According to r2SCAN+D3(BJ), a 2D form of Ga1 Na1 S1 Se1 has an average DOS within approximately ±0.2 eV of the Fermi level of 1.140 states/eV per atom.
At the r2SCAN+rVV10 level, SbBN2 [P-6m2] shows an average DOS within approximately ±0.2 eV of the Fermi level of 0.462 states/eV per atom and an average Fermi velocity of 5.613 10⁵ m/s.
According to PBEsol, Au [Fm-3m] has an average DOS within approximately ±0.2 eV of the Fermi level of 0.285 states/eV per atom, an average Fermi velocity of 13.39 10⁵ m/s, a G$_{VRH}$ of 25.74 GPa, a Young's modulus (Voigt–Reuss–Hill average) of 73.58 GPa, a single-crystal elastic constant C11 of 192.9 GPa and a single-crystal elastic constant C12 of 164.3 GPa. When it is measured, the shear modulus is 27 GPa, the Young's modulus is 74.5 GPa (polycrystal, cast), the C11 is 192.3 GPa (single crystal, 300 K, adiabatic) and the C12 is 169.7 GPa (single crystal, 0 K).
According to r2SCAN+rVV10, rock-salt LaS [Fm$\bar{3}$m] has an average DOS within approximately ±0.2 eV of the Fermi level of 0.545 states/eV per atom and an average Fermi velocity of 7.330 10⁵ m/s.